First-principles data

compound & symmetry & system & functional & volume [Å³/atom] & measured \\
\hline
hexagonal diamond Sn & P6$_{3}$/mmc, hexagonal & - & DFT (r2SCAN) & 35.3 & Sn (I41/amd): volume = 27.05 Å³/atom (diffraction) \\
PdAu & R-3m & +1.5% biaxial strain in the (10-10) plane & PET-MAD-S 1.6 (machine-learned potential) & 16.5 & - \\
AgCuNiSn & R3m, rhombohedral & P = 10 GPa & DFT-PBEsol & 13.9 & - \\
KBiHf$_{2}$O$_{6}$ & Pmm2, orthorhombic & - & DFT-PBEsol & 14.1 & - \\
ZrNi4As2 & P42/mnm & - & PET-MAD-S 1.6 (machine-learned potential) & 13.1 & - \\
HfZr$_{2}$SiO$_{8}$ & P$\bar{4}$m2, tetragonal & - & PET-OMat-S (machine-learned potential) & 11.0 & - \\
L11 PtCu & R-3m & +0.5% biaxial strain in the (0001) plane & MEAM (force field) & 13.9 & - \\
Nb$_{4}$CN$_{3}$ & P$\bar{3}$m1, trigonal & +0.5% uniaxial deformation along [0001] & SevenNet-0 (machine-learned potential) & 11.4 & - \\